First-principles data

Compound & Space group & System & Theory & Remark & Result & measured \\
\hline
tetragonal CaZrNbVO8 & I-4m2 & - & AM05 & doubtful: it includes the strain energy of another functional's geometry & mixing enthalpy with respect to I-4m2 CaZrV2O8 and I-4m2 CaZrNb2O8 -10.74 meV/atom & - \\
RuIr & I41/amd & Au substituting for Ir, 1 in 16 & PBEsol & - & density of states within about 0.4 eV of the Fermi energy 0.963 states/eV per atom & - \\
triclinic Ir3Co4(001) surface & P-1 & film thickness 11.6 Å & HSE06 & doubtful: it includes the strain energy of another functional's geometry & specific surface energy 1.63 J/m^2 & - \\
Ag4Cu & I4/m & (110) surface, 13.4 Å film & MEAM (force field) & - & specific surface energy 1.01 J/m^2 & - \\
tetragonal MgZrRh & P4/nmm & - & LDA & - & theoretical band gap Eg 0.00 eV & - \\
monoclinic Sr3Zn8Ga3 & C2/m & neutral boron in an interstitial position, 28 atoms/cell & WC & - & density of states within about 0.4 eV of the Fermi energy 0.396 states/eV per atom & - \\
monoclinic ordered In1.5Al0.5NAs(010) surface & Cm & film thickness 3.6 Å & r2SCAN & - & mean nearest-neighbour distance 2.085 angstrom; slab thickness between the outermost nuclei 3.755 angstrom; shortest interatomic contact 1.781 angstrom & - \\
Sc5MnCu4 & P4/mmm & (101) surface, 12.5 Å film & r2SCAN & - & density of states within about 0.2 eV of the Fermi energy 0.786 states/eV per atom; DOS spin polarization near EF -11.44 %; maximum spin magnetic moment on a single atom 3.985 μ_B & - \\
tetragonal Nb2MnSi2(100) surface & P4/mbm & film thickness 6.3 Å & HSE06 & not the ground state; doubtful: it includes the strain energy of another functional's geometry & specific surface energy 2.70 J/m^2 & - \\
hexagonal Ir3Ni(11-20) surface & P-6m2 & film thickness 8.1 Å & HSE06 & - & work function φ 4.76 eV & - \\
tetragonal YZr4Ru5 & P4/mmm & - & MS0 & - & density of states within about 0.4 eV of the Fermi energy 0.275 states/eV per atom & - \\
rhombohedral RbLaS2 & R-3m & - & HSE06 & - & lattice parameter a 4.306 angstrom; unit-cell parameter c 22.98 angstrom; crystallographic density Dx 3.895 g/cm^3; mean nearest-neighbour distance 3.033 angstrom; shortest interatomic contact 2.913 angstrom & a = 4.296, c = 22.93 Å (293 K, diffraction) \\
MgZr4Zn & P4/mmm & (110) surface, 8.9 Å film & SCAN+rVV10 & - & theoretical band gap Eg 0.00 eV & - \\
tetragonal Ti2NbIn & P4/mmm & neutral indium-on-niobium antisite defect, 32 atoms/cell & PBEsol & - & density of states within about 0.4 eV of the Fermi energy 0.984 states/eV per atom & - \\
trigonal Fe2Ni7(0001) surface & P-31m & film thickness 12.0 Å & r2SCAN+rVV10 & doubtful: it includes the strain energy of another functional's geometry & specific surface energy 2.32 J/m^2 & - \\
ScNi2Sb & P63/mmc & (10-10) surface, 10.9 Å film & r2SCAN & - & specific surface energy 1.86 J/m^2 & - \\